DFT results

With r²SCAN+DMFT at 600 K with a fixed double counting, we obtain for LiCd3Co4Mn8S16 [P-4m2] (double counting: fixed, kelvin: 600) a proportion of states on the magnetic ions at the poorer edge of the DMFT band gap, defined as 0 if the gap is absent or set by a broad band of 0.00 %.
Calculations on CuFeO2 [P41212] with r²SCAN+U yield a calculated band gap of 1.65 eV. When CuFeO2 (R-3m) is measured, the band gap is 1.15 eV (optical).
With r2SCAN, we obtain for Y2MoN4 [Imma] a volumetric mass density of 5.42 g/cc, a formation energy with respect to competing phases of 72 meV/atom and an E_coh of 6.00 eV atom⁻¹.
Calculations on BeSnN2 [Pmc2_1, #26] with r²SCAN+rVV10 yield an atomic volume of 10.9 Å^3/atom.